Simulation summary

Within DFT-r2SCAN, Ba2BiCdO6(01-15) [R-3] is found to have a vacuum work function of 4.65 eV.

CaSnO3 [Pnma] was studied in DD-RSH-CAM with spin-orbit coupling, where its calculated band gap Eg equals 5.49 eV. When it is measured, the band gap is 4.6 eV (powder, diffuse reflectance).

Sn3W2O9 [P21/c] was studied in DFT-r2SCAN, where its heat of formation equals -1.87 eV/atom.

YTaB4(211) [Pbam] was studied in DFT-r2SCAN, where its surface formation energy equals 2.28 J/m2.